Calculated properties

Formula; Space group; Case; Theory; Remark; Result; experiment
AlZr2Sn; I4/mmm, No. 139; -; r2SCAN-L; -; volume 20.6 Å³ per atom; -
RbCdP; P63/mmc; -; GAM; -; lowest optical phonon at the zone centre (negative if imaginary) 32.85 cm⁻¹; -
ilmenite-type ZnMnO3; -; -; hybrid DFT (HSE06); -; volume 9.7 Å³ per atom; -
PtAl; Pnma, No. 62; -; hybrid DFT (HSE06); -; theoretical band gap 0.00 eV; PtAl (cubic chiral B20 (FeSi type), P213): band gap 0 eV (metallic, no gap)
Ga3Al3Sb4As2; P3m1, No. 156; -; DFT (r2SCAN); -; "lowest optical phonon at the zone centre (negative if imaginary) 32.98 cm⁻¹; mean lattice thermal conductivity at 300 K 26.84 W/(m K); lattice thermal conductivity across the c axis at 300 K 30.80 W/(m K); mean lattice thermal conductivity at 300 K with a single isotope of each element 27.34 W/(m K)"; -
RbAgF2; R-3m, No. 166; -; DFT (r2SCAN); -; volume 24.7 Å³ per atom; -
hafnium germanate; Pmmm, No. 47; -; DFT (PBEsol); doubtful: two programs disagree under PBEsol; "mean lattice thermal conductivity at 300 K 8.316 W/(m K); mean lattice thermal conductivity at 300 K with a single isotope of each element 8.363 W/(m K)"; -
BaMn2Sn2; I4/mmm, No. 139; +1.5% [100]/[001] shear strain; DFT (PBEsol); doubtful: a reported test of magnetic order or of stability may not show what is said of it; lowest optical phonon at the zone centre (negative if imaginary) 29.98 cm⁻¹; -
TiW2TaSi4; Pmm2, No. 25; -; hybrid DFT (HSE06); doubtful: it includes the strain energy of another functional's geometry; energy of formation -0.22 eV per atom; -
Au2Cu2InSn; I4mm; -; MACE-MPA-0 (machine-learned potential); -; lowest optical phonon at the zone centre (negative if imaginary) 34.15 cm⁻¹; -
Pb2Ge3Si3; Amm2, No. 38; -; hybrid DFT (HSE06); -; volume 25.6 Å³ per atom; -
TaCuGe2; P4/nmm, No. 129; -; DFT (PBEsol); -; energy of formation -0.23 eV per atom; -